DFT results

EuGaSiH [P3m1]
functional: r²SCAN
remark: the magnetic order is undecided
maximum on-site magnetic moment: 6.61 Bohr magnetons
net magnetization: 1.17 T
abs(P(E_F)): 14 %
energy change from FM to the most stable non-FM ordering: 3 meV per magnetic atom

NaLiBa2V2O8 [P-3m1, #164]
functional: r²SCAN
net magnetization: 0.00 μB per atom

Ga2Al3Ge3Te4 [R-3m, #166]
functional: r²SCAN+rVV10
atomic volume: 27.8 Å^3/atom

Cs6BiTe [Amm2, #38]
functional: rev-vdW-DF2
theoretical VBM–CBM gap: 0.00 eV

SrCd2Br6 [Pbcn, #60]
functional: HSE06
theoretical smallest direct gap: 3.38 eV

niobium-doped WS2 with a dopant concentration of 10^20.4 cm⁻³, annealed at 425 °C after growth at 600 °C, an anion share of 0.3 and a hydrogen partial pressure of 10^−3.5 bar
functional: VASP (PBEsol with hybrid band edges)
remark: hydrogen from H2 or its compound with the anion, whichever gives it the lower chemical potential
log10 of the hole concentration in cm⁻³: 19.84
dopant supersaturation: 0.354 eV

Y3Zr7Pt6 [P-62m]
functional: r²SCAN
formation energy per atom: -0.94 eV per atom

⅔ F + ⅓ Cl on the Si face of 3C-SiC(111) at +1.7% strain
functional: our DFT code (r²SCAN)
ionization potential (IP): 7.68 eV

AcNi4In [Cmmm, #65]
functional: r²SCAN
atomic volume: 16.4 Å^3/atom

Sn2TeO7 [I-42d, #122]
functional: HSE06
theoretical VBM–CBM gap: 2.34 eV

GdSeCl [Pmmn, #59]
functional: r²SCAN+rVV10
net magnetization: 0.00 μB per atom

YInF6 [P2_1/m, #11]
functional: r²SCAN+rVV10
formation energy per atom: -3.68 eV per atom

La2CoAlO6 [R-3]
functional: r²SCAN+U
atomic volume: 10.9 Å^3/atom

As impurity in strained Si(001) under H (ε = −3.5%, Δμ_H = −0.1 eV)
functional: VASP (PBE)
γ_surf: 0.318 J/m²
critical Δμ for surface clearing: -0.909 eV
mean surface stress ⟨f⟩: 0.962 N/m
distance in Δμ to the closest phase boundary: 0.034 eV
seg. energy: -0.726 eV

cerussite (lead(II) carbonate) [Pnma, #62]
functional: r²SCAN
atomic volume: 13.5 Å^3/atom
experiment: volume = 13.54 Å³/atom (diffraction)

Ni3Sb3Te [P3m1, #156]
functional: r²SCAN
mass density: 8.04 g/cm^3
formation energy with respect to competing phases: 29 meV/atom
crystal binding energy relative to isolated atoms: 3.63 eV per atom
DOS at the Fermi level: 0.40 per eV per atom